Computed values

| compound | symmetry | case | theory | remark | result | observed |
|---|---|---|---|---|---|---|
| TmY2O3BrCl2 | P-3m1 | - | HSE06 | 4f levels left out | calculated band gap 5.0 eV | - |
| Te7S2 | C2 | (010) surface | r²SCAN+rVV10 | - | E_surf 0.3 J/m^2 | - |
| HfTe₅ (hafnium pentatelluride) | Cmcm, no. 63 | - | r²SCAN+D4 | - | cell volume per atom 34 Å^3/atom | volume 32.95 Å³/atom (diffraction) |
| CdCl₄Zn | P4̄2m, no. 111 | - | HSE06+D3 | - | calculated band gap 4.9 eV | - |